Ti₂VCl₆ [C2/m] was studied in r2SCAN+U+rVV10, where its atomic volume equals 22.5 A^3/atom.
Within DFT-r2SCAN, ScTi₅Pd₆ [Immm] is found to have an atomic volume of 15.9 A^3/atom.
Within DFT-r2SCAN, CaBiVO₅ [P2₁/c] is found to have an atomic volume of 16.1 A^3/atom. In experiments on CaBiVO5 (Pbca), the volume is 14.78 Å³/atom (diffraction).
CuGaI₃Br [P1] was studied in r2SCAN+rVV10, where its atomic volume equals 33.6 A^3/atom.
MgMn₂O₄ [Cm] was studied in r2SCAN+U, where its atomic volume equals 10.7 A^3/atom. Experiment gives MgMn2O4 (I41/amd) a volume of 10.88 Å³/atom (diffraction).
Within DFT-r2SCAN, Au4In2SnSb [Fmmm] is found to have an atomic volume of 23.0 A^3/atom.
La3Ir2Pd2Ge4 [Immm] was studied in DFT-r2SCAN, where its atomic volume equals 20.9 A^3/atom.
Within DFT-r2SCAN, TlInRe2O8 [P-3m1] is found to have an atomic volume of 22.6 A^3/atom.
Mo₂Ga [I4/mmm] was studied in DFT-r2SCAN, where its atomic volume equals 15.3 A^3/atom.
SnV(PO₄)₂ [P2₁/m] was studied in r2SCAN+U, where its atomic volume equals 12.0 A^3/atom.
Tl₃Ce₂MnSe₆ [C2/m] was studied in r2SCAN+rVV10, where its atomic volume equals 28.5 A^3/atom.
SrScSi [P4/nmm] was studied in DFT-r2SCAN, where its atomic volume equals 27.2 A^3/atom.